| compound | symmetry | measured | method | volume [Å³/atom] |
|---|---|---|---|---|
| Heusler Co2TiSn | Fm-3m | volume 13.96 Å³/atom (diffraction) | BLYP | 14.7 |
| Laves phase CsBi2 | Fd-3m | - | DFT (PBEsol) | 37.2 |
| L21 Co2FeGa | - | volume 11.80 Å³/atom (diffraction) | PET-OMATPES (a learned potential that was trained on r2SCAN), at its own relaxed structure and not DFT's | 11.4 |
| Ga4Se7Sn | #7 | volume 26.25 Å³/atom (293 K, diffraction) | rVV10 | 27.8 |
| Al5Co2 | #194 | volume 13.67 Å³/atom (diffraction) | PBE+D3 | 13.3 |
| Ge2Hf3 | #127 | - | r2SCAN+rVV10 | 18.6 |
| P2Se5 | #14 | volume 26.97 Å³/atom (295 K, diffraction) | HSE06 hybrid DFT | 33.0 |
| Bi6Cu3IS10 | #62 | volume 23.98 Å³/atom (296 K, diffraction) | optB88-vdW | 24.4 |
| V | #229 | volume 13.89 Å³/atom (diffraction) | r2SCAN0 | 13.7 |
| Bi2MnTe4 | #166 | volume 31.69 Å³/atom (diffraction) | HSEsol | 31.1 |
| Li2BeF4 | R-3 | volume 10.82 Å³/atom (diffraction) | vdW-DF2 | 11.2 |
| Na6Si3OS8 | P21/c | - | PBE+D3 | 21.0 |